Cs₂NaWF₆ (Fm3̄m), Ba_Cs, 1 of 6 replaced by DFT-r2SCAN (remark: doubtful: the average over energy may be far from the value at the Fermi level itself, and can even change the other way) -> density of electronic states g(E) within roughly 0.4 eV on either side of the Fermi level 0.746 states/eV per atom
HfNbAg(001) slab (P4/nmm), 9.6 Å thick by GAM -> surface formation energy 3.46 J/m²
LaScO₃ (P2₁/m) by DFT-HSE06 -> calculated width of the largest electronic gap close to E_F 5.329 eV, calculated energy gap between occupied and unoccupied states 5.329 eV; vs lab value: LaScO3 (Pnma): band gap = 6.0 eV (onset of optical conductivity)
Ir8Cu (I4/mmm) by PET-OMat-S (machine-learned potential) -> V/N 14.3 A^3/atom
KZnP(112̄0) slab (P6₃/mmc), 8.1 Å thick by r2SCAN+rVV10 -> electron affinity 2.19 eV
NbW₄Mo(112̄0) slab (P3m1), 6.7 Å thick by DFT-HSE06 -> calculated energy band gap 0.00 eV
HfGeO4 (I41/a), H substituting for O, 1 in 16 by DFT-HSE06 -> substitutional energy 5.38 eV
HfSn₄SSe₉ (Cm), 2D slab, number of layers: 2 by rev-vdW-DF2 (remark: doubtful) -> electron affinity 5.64 eV